Simulation summary

CdHgSe₃Zn (No. 44) was studied in Stillinger-Weber (force field), where its atomic volume equals 26 Å^3/atom.
Within LAK, manganese monoselenide (No. 194) is found to have an atomic volume of 21 Å^3/atom. Experimentally, MnSe (P63mc) has a volume of 24.70 Å³/atom (diffraction).
C15 CaPd₂ (No. 227) was studied in r2SCAN+rVV10, where its atomic volume equals 19 Å^3/atom.
Li₂NbSe₆Ta (No. 148) was studied in DFT (PBE), where its atomic volume equals 22 Å^3/atom.
NbSi₈TaTi₂ (No. 38) was studied in DFT (PBE), where its atomic volume equals 15 Å^3/atom.
Within GFN1-xTB (tight binding), Bi₆SeTe₅ (No. 156) (uniaxially strained by -1% along [1-100]) is found to have an atomic volume of 30 Å^3/atom.
Cd₃HgS₆Zn₂ (No. 8) (uniaxially strained by +1.2% along [100]) was studied in DFT (PBE), where its atomic volume equals 24 Å^3/atom.
AlBGa₂P₄ (No. 6) was studied in DFT (PBEsol), where its atomic volume equals 18 Å^3/atom.